Simulation summary

When Nb14Pd7Mo8Se8S32 in R3m, rhombohedral is calculated with r2SCAN (remark: the magnetic order is undecided), the max. atomic moment is 0.94 μB, the magnetization is 0.02 T, the abs(P(EF)) is 40 % and the energy of the lowest non-ferromagnetic order relative to the ferromagnetic state is 1 meV per magnetic atom. We ran r2SCAN on Na5Ca7Co4N12 in Pm and found that its max. atomic moment is 1.65 μB, its magnetization is 0.00 T and its energy of the lowest non-ferromagnetic order relative to the ferromagnetic state is -9 meV per magnetic atom. When Bi3SnO7 in C222_1, orthorhombic is calculated with r2SCAN+rVV10, the max. atomic moment is 0.22 μB, the magnetization is 0.00 T and the energy of the lowest non-ferromagnetic order relative to the ferromagnetic state is -5 meV per magnetic atom. When Ba3MnO4 in P-42_1c, tetragonal is calculated with r2SCAN+U, the max. atomic moment is 4.04 μB, the magnetization is 0.00 T and the energy of the lowest non-ferromagnetic order relative to the ferromagnetic state is -8.4 meV per magnetic atom. When MgNiPt5Au3 in Pmm2, orthorhombic is calculated with r2SCAN (remark: the magnetic order is undecided), the max. atomic moment is 1.13 μB, the magnetization is 0.00 T, the abs(P(EF)) is 0.00 % and the energy of the lowest non-ferromagnetic order relative to the ferromagnetic state is -2 meV per magnetic atom. When manganese monogermanide (MnGe) in P2_13, cubic is calculated with r2SCAN, the max. atomic moment is 3.19 μB, the magnetization is 0.00 T, the abs(P(EF)) is 0.00 % and the energy of the lowest non-ferromagnetic order relative to the ferromagnetic state is -19 meV per magnetic atom. Experiment gives it an ordered moment of 1.83 μB (B20 cubic, for Mn, 10 K, neutron powder diffraction) and a saturation moment per atom of 1 μB (cubic B20 (FeSi type), ceramic, high-field magnetisation). We ran r2SCAN on Co2Ni3Be4Si2 in Immm, orthorhombic and found that its max. atomic moment is 0.56 μB, its magnetization is 0.00 T, its abs(P(EF)) is 0.00 % and its energy of the lowest non-ferromagnetic order relative to the ferromagnetic state is -6 meV per magnetic atom. When Co9Pd2Al5Te2 in I4/mmm, tetragonal is calculated with r2SCAN (remark: the magnetic order is undecided), the max. atomic moment is 2.26 μB, the magnetization is 0.00 T, the abs(P(EF)) is 0.00 % and the energy of the lowest non-ferromagnetic order relative to the ferromagnetic state is -8 meV per magnetic atom. We ran r2SCAN on TaMnB in Pnma, orthorhombic and found that its max. atomic moment is 1.90 μB, its magnetization is 0.00 T, its abs(P(EF)) is 0.00 % and its energy of the lowest non-ferromagnetic order relative to the ferromagnetic state is -5 meV per magnetic atom. We ran PBEsol on CeHf6N9 in R-3, rhombohedral (remark: the magnetic order is undecided) and found that its max. atomic moment is 0.41 μB, its magnetization is 0.00 T, its abs(P(EF)) is 0.00 % and its energy of the lowest non-ferromagnetic order relative to the ferromagnetic state is -1 meV per magnetic atom. We ran r2SCAN on AlNbReO6 in Cmmm, orthorhombic and found that its max. atomic moment is 0.87 μB, its magnetization is 0.00 T and its energy of the lowest non-ferromagnetic order relative to the ferromagnetic state is -163 meV per magnetic atom. We ran r2SCAN on Fe9GaGe2 in I4/mmm, tetragonal and found that its max. atomic moment is 2.73 μB, its magnetization is 1.82 T, its abs(P(EF)) is 43 % and its energy of the lowest non-ferromagnetic order relative to the ferromagnetic state is 47 meV per magnetic atom. We ran r2SCAN+U on α-titanium monoxide and found that its max. atomic moment is 0.74 μB and its magnetization is 0.00 T. When Ag15In8Ga8MoTe16Se16 in P2, monoclinic is calculated with r2SCAN+rVV10 (remark: the magnetic order is undecided), the max. atomic moment is 2.86 μB, the magnetization is 0.00 T and the energy of the lowest non-ferromagnetic order relative to the ferromagnetic state is -3 meV per magnetic atom. When LaCo2B2C in I4/mmm is calculated with r2SCAN+rVV10, the max. atomic moment is 1.19 μB, the magnetization is 0.00 T, the abs(P(EF)) is 0.00 % and the energy of the lowest non-ferromagnetic order relative to the ferromagnetic state is -36.9 meV per magnetic atom. When RhTi3V4S14 in P1 is calculated with r2SCAN (remark: the magnetic order is undecided), the max. atomic moment is 1.79 μB, the magnetization is 0.20 T and the energy of the lowest non-ferromagnetic order relative to the ferromagnetic state is 3 meV per magnetic atom. When Li2NpGe2 in I4/mmm, tetragonal is calculated with r2SCAN, the max. atomic moment is 3.76 μB, the magnetization is 0.00 T, the abs(P(EF)) is 0.00 % and the energy of the lowest non-ferromagnetic order relative to the ferromagnetic state is -39 meV per magnetic atom. When Co2MnN3 in R3m, rhombohedral is calculated with r2SCAN (remark: the magnetic order is undecided), the max. atomic moment is 2.68 μB, the magnetization is 1.00 T, the abs(P(EF)) is 34 % and the energy of the lowest non-ferromagnetic order relative to the ferromagnetic state is 1 meV per magnetic atom. When CoCuAl2 in Fm-3m, cubic is calculated with r2SCAN, the max. atomic moment is 0.94 μB, the magnetization is 0.00 T, the abs(P(EF)) is 0.00 % and the energy of the lowest non-ferromagnetic order relative to the ferromagnetic state is -44 meV per magnetic atom. When YFe4P2 in P4_2/mnm, tetragonal is calculated with r2SCAN, the max. atomic moment is 2.70 μB, the magnetization is 1.24 T, the abs(P(EF)) is 67 % and the energy of the lowest non-ferromagnetic order relative to the ferromagnetic state is 44 meV per magnetic atom. We ran r2SCAN on La3Ga3Mo2O12 in P1, triclinic and found that its max. atomic moment is 1.09 μB and its magnetization is 0.00 T. When ThCo5P3H in Cmcm, orthorhombic is calculated with r2SCAN, the max. atomic moment is 0.71 μB, the magnetization is 0.00 T, the abs(P(EF)) is 0.00 % and the energy of the lowest non-ferromagnetic order relative to the ferromagnetic state is -8 meV per magnetic atom. When Ni9Pt28 in R-3, rhombohedral is calculated with r2SCAN (remark: the magnetic order is undecided), the max. atomic moment is 0.94 μB, the magnetization is 0.27 T, the abs(P(EF)) is 21 % and the energy of the lowest non-ferromagnetic order relative to the ferromagnetic state is 1 meV per magnetic atom. When polar corundum gallium ferrite is calculated with r2SCAN+U, the max. atomic moment is 3.93 μB, the magnetization is 0.00 T and the energy of the lowest non-ferromagnetic order relative to the ferromagnetic state is -148 meV per magnetic atom. When FeGaO3 (Pna21) is measured, the ordered moment is 3.9 μB (for Fe, Fe1 site). When FeGaO3 (orthorhombic Pc2_1n, Pna21) is measured, the saturation moment per atom is 0.09 μB (ceramic, 5 K, vibrating sample magnetometry). When ScTaN in P6_3mc, hexagonal is calculated with r2SCAN, the max. atomic moment is 0.13 μB, the magnetization is 0.00 T, the abs(P(EF)) is 0.00 % and the energy of the lowest non-ferromagnetic order relative to the ferromagnetic state is -11 meV per magnetic atom. When Dy5Os2O12 in C2/m, monoclinic is calculated with r2SCAN (remark: 4f moments left out), the max. atomic moment is 0.71 μB, the magnetization is 0.00 T and the energy of the lowest non-ferromagnetic order relative to the ferromagnetic state is -26 meV per magnetic atom. We ran r2SCAN on Ni6O5 in P4/mmm, tetragonal and found that its max. atomic moment is 1.57 μB, its magnetization is 0.00 T, its abs(P(EF)) is 0.00 % and its energy of the lowest non-ferromagnetic order relative to the ferromagnetic state is -129 meV per magnetic atom. When CaFe2Ni3 in P6/mmm is calculated with r2SCAN, the max. atomic moment is 3.00 μB, the magnetization is 1.03 T, the abs(P(EF)) is 37 % and the energy of the lowest non-ferromagnetic order relative to the ferromagnetic state is 70 meV per magnetic atom. When NaY11Zr3TcO24 in P1, triclinic is calculated with r2SCAN (remark: the magnetic order is undecided), the max. atomic moment is 2.97 μB, the magnetization is 0.10 T and the energy of the lowest non-ferromagnetic order relative to the ferromagnetic state is 0.0 meV per magnetic atom. When Fe7AlB6 in P-1, triclinic is calculated with r2SCAN, the max. atomic moment is 2.89 μB, the magnetization is 1.37 T, the abs(P(EF)) is 34 % and the energy of the lowest non-ferromagnetic order relative to the ferromagnetic state is 18 meV per magnetic atom. When ZnCrF7 in Imma, orthorhombic is calculated with r2SCAN+rVV10 (remark: the magnetic order is undecided), the max. atomic moment is 0.85 μB, the magnetization is 0.10 T and the energy of the lowest non-ferromagnetic order relative to the ferromagnetic state is 3 meV per magnetic atom. When CrPt4Ga2 in P2/m is calculated with r2SCAN, the max. atomic moment is 3.25 μB, the magnetization is 0.00 T, the abs(P(EF)) is 0.00 % and the energy of the lowest non-ferromagnetic order relative to the ferromagnetic state is -149 meV per magnetic atom.